rhombohedral CaHgI2(11-20) slab (R-3m), 11.0 Å thick layer by r2SCAN meta-GGA => calculated lowest direct band-gap energy E_dir 3.411 eV
C54-TiSi2, Gd(Ti), 1-in-12 replacement by DFT (PBEsol) => ΔE_sub 2.33 eV
Al5P4Sb (Cm), Zn substituting for Al (site 5 of 5), 1 in 25 by r2SCAN meta-GGA => ΔE_sub 0.66 eV
TiMn2Sb (Fm-3m), neutral Mn vacancy, 32-atom cell by BEEF-vdW (remark: doubtful) => density of electronic states g(E) within roughly 0.4 eV on either side of the Fermi level 0.798 states/eV per atom, spin polarization near the Fermi level -33.82 %, net magnetic moment of the simulation cell (spin only) 34.01 μ_B, maximum local spin moment 3.052 μ_B
tetragonal CdS(101) slab (P42/mnm), 10.7 Å thick layer by HSE06 hybrid DFT => ⟨d_NN⟩ 2.464 Å, film thickness measured between the outermost atomic centers 9.030 Å, shortest interatomic contact 2.426 Å
orthorhombic Tb2B2C3(100) slab (Cmmm), 6.6 Å thick layer by DFT (PBEsol) => surface formation energy 1.79 J m⁻²
orthorhombic Pd3PtCu2Al2 (Fmm2) by HSE06 hybrid DFT => formation energy per atom -0.78 eV atom⁻¹
tetragonal V2MoAu(110) slab (P4/mmm), 11.0 Å thick layer by HSE06 hybrid DFT => calculated energy gap 0.00 eV
tetragonal YCuAs2 (I4/mmm) by DFT (PBEsol) => formation energy per atom -0.86 eV atom⁻¹
trigonal As2Se3 (P-3m1), free-standing 2D crystal, 2 monolayers by r2SCAN+D3(BJ) => electron band mass 0.11 m_0
monoclinic ordered PdSe0.5S1.5 (Pc), free-standing 2D crystal, 1L by r2SCAN meta-GGA => electron affinity (EA) 4.55 eV
monoclinic Rh7Pt5 (C2/m), Fe(Rh) (next to 5 Pt and 7 Rh), 1-in-21 replacement by DFT (PBEsol) => a 11.51 Å, unit-cell parameter b 3.824 Å, length of lattice vector c 8.591 Å, average distance from the impurity site to the 12 nearest atoms 2.676 Å, relative change in mean atomic volume -0.270 %
tetragonal Ga2SiSe (I-42d) by PET-OMat-S (machine-learned potential) => cell volume per atom 24.0 Å³/atom
tetragonal MnCo5Zn2(100) slab (I4/mmm), 4.0 Å thick layer by HSE06 hybrid DFT => magnetization M 1.62 μB/atom
trigonal Ca2SnTe3(11-20) slab (P-3m1), 4.5 Å thick layer by HSE06 hybrid DFT => calculated lowest direct band-gap energy E_dir 2.737 eV
AgIn, (100)-oriented slab, ca. 13 Å thick, in the ordered crystal's own setting, outermost In sites occupied by Bi by HSE06 hybrid DFT => electron work function 4.18 eV
tetragonal Ca2Ag5Zn2 (P4/mmm), Cd(Zn), 1-in-8 replacement by r2SCAN+SOC => density of electronic states g(E) within roughly 0.4 eV on either side of the Fermi level 0.366 states/eV per atom
monoclinic IrInO4(001) slab (P2/c), 5.3 Å thick layer by r2SCAN meta-GGA => ⟨d_NN⟩ 1.920 Å, film thickness measured between the outermost atomic centers 4.377 Å, shortest interatomic contact 1.795 Å
rhombohedral ordered LaIn0.25Ga0.75(11-20) slab (R-3m), 5.3 Å thick layer by r2SCAN meta-GGA (remark: doubtful: the cells may differ in a second way, such as a distortion that only some of them made, so their differences needn't come from the stated change) => surface formation energy 0.84 J m⁻²
Ti2CO, (110) film, about 8 Å thick, with Ni for the outermost Ti by HISS (remark: doubtful: this k-mesh is coarse for a metal) => electron work function 5.52 eV
monoclinic Sc2BiSe (C2/m) by DFT (PBEsol) => density of electronic states g(E) within roughly 0.4 eV on either side of the Fermi level 0.507 states/eV per atom, G_VRH 43.25 GPa, modulus of elasticity (Hill average) 109.1 GPa, Poisson's ratio (Hill) 0.261, longitudinal sound velocity v_l (polycrystalline) 4.398 km/s, transverse sound velocity v_t of the polycrystalline aggregate 2.501 km/s
orthorhombic Ba2Pd3Ga4Sn (C222), Al(Ga) (site 1 of 3), 1-in-12 replacement by r2SCAN meta-GGA => ΔE_sub -0.04 eV
orthorhombic BaS3 (Aea2) by OFR2 => calculated energy gap 1.29 eV; vs expt.: BaS3 (P-421m): band gap = 2.51 eV (nanostructure, diffuse reflectance)
Hf2Ti2MoIr3 (F222) by MACE-MPA-0 (machine-learned potential) => cell volume per atom 16.3 Å³/atom